Calculated properties

Calculations on ThAl2 (space group I41/amd) with r2SCAN yield a heat of formation of -0.50 eV/atom. Experiment gives ThAl2 (P6/mmm) a formation enthalpy of -140 kJ/mol (298 K, direct synthesis calorimetry).
With HSE06+D3, we obtain for orthorhombic ScSI (space group Pmmn, orthorhombic) a calculated Eg of 2.47 eV.